First-principles data

1. LaMnNi<sub>4</sub> in P6<sub>3</sub>/mmc: DFT (r2SCAN) largest site-resolved magnetic moment 3.56 μ_B, net magnetization 0.67 T, absolute value of the spin polarization at E<sub>F</sub> 48 %, energy of the lowest non-ferromagnetic order relative to the ferromagnetic state 101.2 meV per magnetic atom; vs measured: LaMnNi4 (alloy, P6/mmm): ordered moment 3.25 μB (for Mn, 30 K, neutron powder diffraction)
2. TiV2O5 in C2/c: DFT-PBE largest site-resolved magnetic moment 1.33 μ_B, net magnetization 0.55 T, absolute value of the spin polarization at E<sub>F</sub> 90 %, energy of the lowest non-ferromagnetic order relative to the ferromagnetic state 7 meV per magnetic atom
3. Sr<sub>2</sub>FeTiO<sub>6</sub> in C2/m: DFT (r2SCAN) largest site-resolved magnetic moment 3.90 μ_B, net magnetization 0.00 T, energy of the lowest non-ferromagnetic order relative to the ferromagnetic state -19 meV per magnetic atom
4. gadolinium metaborate in C2/c: DFT-PBE largest site-resolved magnetic moment 6.83 μ_B, net magnetization 0.00 T, energy of the lowest non-ferromagnetic order relative to the ferromagnetic state 0.0 meV per magnetic atom
5. CuNiMnO<sub>4</sub> in Imma: DFT (r2SCAN) largest site-resolved magnetic moment 2.61 μ_B, net magnetization 0.67 T, absolute value of the spin polarization at E<sub>F</sub> 100 %, energy of the lowest non-ferromagnetic order relative to the ferromagnetic state 4 meV per magnetic atom
6. MnNbSbO<sub>6</sub> in Cmmm: r2SCAN+U largest site-resolved magnetic moment 4.18 μ_B, net magnetization 0.00 T, energy of the lowest non-ferromagnetic order relative to the ferromagnetic state -6 meV per magnetic atom
7. BaAgSn in P6<sub>3</sub>/mmc: DFT (r2SCAN) largest site-resolved magnetic moment 0.05 μ_B, net magnetization 0.03 T, absolute value of the spin polarization at E<sub>F</sub> 60 %
8. LiCu3Tc2O6 in P-1: r2SCAN+rVV10 largest site-resolved magnetic moment 1.25 μ_B, net magnetization 0.00 T, energy of the lowest non-ferromagnetic order relative to the ferromagnetic state -102 meV per magnetic atom
9. PdVBr<sub>4</sub> in P2/m: DFT (r2SCAN) (remark: the magnetic order is undecided) largest site-resolved magnetic moment 2.44 μ_B, net magnetization 0.07 T, absolute value of the spin polarization at E<sub>F</sub> 100 %
10. Mn<sub>2</sub>Ta<sub>2</sub>O<sub>9</sub> in P1: DFT (r2SCAN) (remark: the magnetic order is undecided) largest site-resolved magnetic moment 2.48 μ_B, net magnetization 0.49 T, energy of the lowest non-ferromagnetic order relative to the ferromagnetic state 0.0 meV per magnetic atom
11. MnInI<sub>3</sub> in P-6c2: r2SCAN+U+rVV10 largest site-resolved magnetic moment 4.62 μ_B, net magnetization 0.00 T, energy of the lowest non-ferromagnetic order relative to the ferromagnetic state -13 meV per magnetic atom
12. MnPuF<sub>6</sub> in Fm-3m: r2SCAN+U largest site-resolved magnetic moment 4.15 μ_B, net magnetization 0.69 T, energy of the lowest non-ferromagnetic order relative to the ferromagnetic state 31 meV per magnetic atom